DFT results

[r2SCAN meta-GGA] Rh6AuIn5 (Cmmm): compression modulus = 176 GPa
[r2SCAN+rVV10] Cu16Hg7IrSi8Te24S8 (Cm): compression modulus = 62 GPa
[r2SCAN+rVV10] AgS2 (P21/c): compression modulus = 21 GPa
[r2SCAN+rVV10] B1 strontium oxide: compression modulus = 97 GPa [experimental value: bulk modulus = 88 GPa (ultrasonic pulse-echo)]
[r2SCAN meta-GGA] Zr5Ir3 (P6122): compression modulus = 160 GPa
[r2SCAN meta-GGA] orthorhombic Cu2SiTeS2 (Imm2): compression modulus = 75 GPa
[r2SCAN meta-GGA] trigonal La3Ga5SiO14 (langasite) (P3): compression modulus = 96 GPa
[r2SCAN+rVV10] MnWO4 (P2/c): compression modulus = 145 GPa [experimental value: bulk modulus = 131 GPa (single crystal, high-pressure single-crystal diffraction of Macavei and Schulz)]
[r2SCAN meta-GGA] tetragonal Al8Cu4Hf (I4/mmm): compression modulus = 126 GPa
[r2SCAN meta-GGA] orthorhombic Ga5Co2La (Immm): compression modulus = 94 GPa
[r2SCAN meta-GGA] MgZr3N (Cmcm): compression modulus = 105 GPa
[r2SCAN meta-GGA] rhombohedral Pm4SrS5 (R-3m): compression modulus = 83 GPa